Formula  Space group  System  Theory  Remark  Result  experiment
ordered GeS$_{0.5}$Se$_{0.5}$  -  neutral antisite Ge on the Se sublattice in a sheet, 32-atom cell, from the pure elements  PBEsol  -  E$_{f}$ 2.06 eV  -
S$_{2}$ScTl  P6$_{3}$/mmc  under +1% of biaxial strain in the (0001) plane  r2SCAN  -  calculated maximum gap around the Fermi energy 1.184 eV; calculated energy gap between occupied and unoccupied states 1.184 eV  unstrained S2ScTl (P63/mmc): band gap = 1.51 eV (optical)
GeSi$_{5}$  I$\bar{4}$m2  neutral vacant Si site (site 1 of 3), 30-atom cell  PBE  doubtful: the moment doesn't fit the electron count, so bands are partly filled on this k-mesh  total spin moment m$_{s}$ of the cell 0.958 μB; largest local magnetic moment (spin contribution) 0.087 μB  -
As$_{3}$GaIn$_{2}$  I$\bar{4}$m2  -  HSE06  -  calculated smallest direct gap 0.633 eV  -
Au$_{3}$Zn (111) surface  Pm$\bar{3}$m  9.3 Å film  PBEsol  -  average nearest-neighbor distance 2.824 Å; film thickness (nucleus to nucleus) 7.042 Å; closest atom–atom distance 2.813 Å  -
Pb$_{3}$Si$_{5}$  R3m  -  LDA  -  N(E) within ~0.2 eV of E$_{F}$ 0.090 states/eV per atom  -
ReSiTi  P31m  vanadium on the Re site, 1 in 9  r2SCAN  -  ΔE$_{sub}$ 0.67 eV  -
AlNbO$_{4}$  Cmmm  As on the O site (next to 1 Al and 2 Nb), 1 in 16  LDA  -  unit-cell parameter a 6.328 Å; b-axis lattice constant 6.804 Å; c-axis lattice parameter 2.997 Å; average distance from the impurity site to the 3 nearest atoms 2.371 Å; lattice volume change on a per-atom basis 6.598 %  -